BiInO3 (R3c), (11-20) surface, 11.7 Å film
functional: DFT-LDA
remark: doubtful: it includes the strain energy of another functional's geometry
surface energy: 1.17 J/m²

InLa4Te3 (I4/mmm), (100) surface, slab thickness = 9.6 Å
functional: HSE12
work function: 3.07 eV

AlAg2Ca5 (Fmmm), v_Al⁰ center, 32-atom supercell
functional: HSE06 hybrid DFT
density of states within about 0.4 eV of the Fermi level: 0.566 states/eV per atom

BaRhPdSb2, (100) film, about 9 Å thick (on the ordered crystal's own axes), with Ni for the outermost Rh
functional: HSE06 hybrid DFT
calculated band gap: 0.00 eV

CdMg3Te4 (P-4m2)
functional: SCAN+rVV10
calculated widest gap near the Fermi level: 2.264 eV
calculated gap between filled and empty levels: 2.264 eV
lab value: CdMg3Te4 (alloy, F-43m): band gap 2.8 eV (film)

ZrHf3O8 (Amm2), v_O⁰ center (site 1 of 6), 24-atom simulation cell, with respect to the elemental phases
functional: HSE06 hybrid DFT
remark: doubtful
formation energy: 6.25 eV

GdCsTe4 (P4/nbm), (100) surface, slab thickness = 10.2 Å
functional: HSE06 hybrid DFT
largest spin moment on one atom: 7.108 μB

Na2CsH2F (Immm), v_Na⁰ center, 30-atom supercell
functional: DFT (PBEsol)
remark: doubtful: the moment doesn't fit the electron count, so bands are partly filled on this k-mesh
net spin moment of the cell: 0.553 μB
largest spin moment on one atom: 0.064 μB

Sn5Si (Cmc21)
functional: PET-OMat-S (machine-learned potential)
formation energy: 0.13 eV per atom

Rh2YMgSi2 (C2/m)
functional: HSE06 hybrid DFT
calculated band gap: 0.00 eV

In2CdSiAs4 (I-42m), In_Si⁰ center, 32-atom supercell
functional: r2SCAN meta-GGA
calculated widest gap near the Fermi level: 0.582 eV
calculated gap between filled and empty levels: 0.000 eV

TaS2 (R-3m), Sc_Ta center, x_Sc = 8.33%
functional: rVV10
remark: doubtful: the cells may differ in a second way, such as a distortion that only some of them made, so their differences needn't come from the stated change
density of states within about 0.4 eV of the Fermi level: 0.345 states/eV per atom

SnCu3 (P63/mmc), Ir_Cu center, 1-in-18 replacement
functional: DFT (PBEsol)
remark: doubtful
substitution energy: 0.10 eV

YTaIr2Sb2 (Pmn21)
functional: PET-OMAD-S+D3(BJ) (machine-learned potential)
bulk modulus: 156 GPa

RuIr (Pmma), (001) surface, 18.8 Å film
functional: HSE06 hybrid DFT
remark: doubtful: it includes the strain energy of another functional's geometry
surface energy: 3.08 J/m²

CsUAuTe3 (Cmcm), (110) surface, 4.2 Å film
functional: DFT (PBEsol)
ionization energy: 3.79 eV

Ga3Cu4ScO8 (P2/m), v_O⁰ center (site 2 of 4), 32-atom simulation cell, with respect to the elemental phases
functional: r2SCAN meta-GGA
formation energy: 5.05 eV

Zn8PdCa3 (C2/m)
functional: HSE06 hybrid DFT
density of states within about 0.4 eV of the Fermi level: 0.360 states/eV per atom

Ir16Al15Co (Fm-3m)
functional: r2SCAN meta-GGA
lattice constant a: 11.96 Å

PtPdSb2 (P-3m1)
functional: r2SCAN meta-GGA
lattice constant a: 4.131 Å
lattice constant c: 5.631 Å
density: 10.87 g/cm³
mean distance to the nearest neighbour: 2.756 Å
shortest distance between two atoms: 2.742 Å

Al4IrEuSi2 (P4/mmm)
functional: N12
density of states within about 0.4 eV of the Fermi level: 0.490 states/eV per atom
spin polarisation near the Fermi level: 48.03 %
largest spin moment on one atom: 6.552 μB

Mo2Hg2O7 (P2/c), Pt_Hg center, 1-in-8 replacement
functional: DFT (PBEsol)
calculated widest gap near the Fermi level: 1.222 eV
calculated gap between filled and empty levels: 1.222 eV

CuNiZr4 (I422)
functional: TASK
density of states within about 0.4 eV of the Fermi level: 0.983 states/eV per atom

Pt4Zr2HfSb4 (Fmm2), Rh_Pt center, 1-in-12 replacement
functional: r2SCAN+rVV10
calculated widest gap near the Fermi level: 1.060 eV
calculated gap between filled and empty levels: 0.000 eV